Computed values

DFT-PBEsol predicts that β-Nb3Br8 has a volume per atom of 25.6 Å3/atom. As measured, Nb3Br8 (R-3m) has a volume of 25.64 Å³/atom (diffraction).
DFT-PBEsol predicts that YB6 [Pm-3m] has a volume per atom of 9.7 Å3/atom.
DFT (LDA) gives SnMgSrSe4 [Fdd2] a volume per atom of 27.0 Å3/atom. Experimentally, SnMgSrSe4 (Fdd2) has a volume of 28.47 Å³/atom (293 K, diffraction).
HSE06+D3 predicts that chalcanthite (CuSO4·5H2O) has a volume per atom of 8.4 Å3/atom. Experiment gives CuSO4·5H2O (P-1) a volume of 8.54 Å³/atom (100 K, diffraction).
LAK predicts that D022 NbAl3 [I4/mmm] has a volume per atom of 16.0 Å3/atom.
r2SCAN+rVV10 predicts that monticellite (MgCaSiO4) [Pnma] has a volume per atom of 12.0 Å3/atom. When it is measured, the volume is 12.20 Å³/atom (diffraction).
DFT-r2SCAN predicts that alpha-quartz GeO2 [P3121] has a volume per atom of 13.7 Å3/atom. Experimentally, it has a volume of 13.54 Å³/atom (298 K, diffraction).
PBE+D3 predicts that rock-salt BaSe has a volume per atom of 35.6 Å3/atom. When BaSe (Fm-3m) is measured, the volume is 35.94 Å³/atom (diffraction).
PBE+D3 gives KPb2Cl5 [P21/c] (remark: it relaxed far from the starting structure) a volume per atom of 27.4 Å3/atom. Measurements on KPb2Cl5 (P21/c) find a volume of 27.44 Å³/atom (diffraction).
r2SCAN+rVV10 predicts that SrMgF4 [P21] has a volume per atom of 13.0 Å3/atom. Measurements on SrMgF4 (P21) find a volume of 13.31 Å³/atom (298 K, diffraction).
r2SCAN0 predicts that BaIn2O4 [P21/c] has a volume per atom of 14.5 Å3/atom. In experiments on BaIn2O4 (P21/c), the volume is 14.68 Å³/atom (diffraction).
PBE0 gives cuprostibite (Cu2Sb) a volume per atom of 16.4 Å3/atom. Experimentally, Cu2Sb (P4/nmm) has a volume of 16.28 Å³/atom (diffraction).
BEEF-vdW predicts that In3Gd [Pm-3m] has a volume per atom of 26.2 Å3/atom.
BEEF-vdW gives ZnMn2As2 [P-3m1] a volume per atom of 17.4 Å3/atom. In experiments on ZnMn2As2 (P-3m1), the volume is 19.13 Å³/atom (diffraction).
PBE0 predicts that tetragonal BaC2 [I4/mmm] has a volume per atom of 23.0 Å3/atom.
vdW-DF2 gives RbTi2P3O12 [R-3c] a volume per atom of 13.9 Å3/atom. When it is measured, the volume is 12.97 Å³/atom (295 K, diffraction).
LAK predicts that Rh2Si [Pnma] has a volume per atom of 13.7 Å3/atom.
DFT-PBE predicts that cryolite-type YK3F6 [P21/c] has a volume per atom of 19.5 Å3/atom.
vdW-DF-cx gives L12 Pd3Fe a volume per atom of 14.1 Å3/atom.
r2SCANh gives BiMnO3 [C2/c] a volume per atom of 12.4 Å3/atom.
optB86b-vdW gives NiSO4 [Cmcm] a volume per atom of 10.6 Å3/atom. When NiSO4 (Cmcm) is measured, the volume is 10.68 Å³/atom (diffraction).
DFT-r2SCAN gives In6S7 [P21/m] a volume per atom of 23.5 Å3/atom. In experiments on In6S7 (P21/m), the volume is 22.86 Å³/atom (diffraction).
r2SCANh gives AlNdGe [I41md] a volume per atom of 22.2 Å3/atom.
HSE06+D3 predicts that transjordanite (Ni2P) has a volume per atom of 10.3 Å3/atom. Experimentally, it has a volume of 11.17 Å³/atom (diffraction).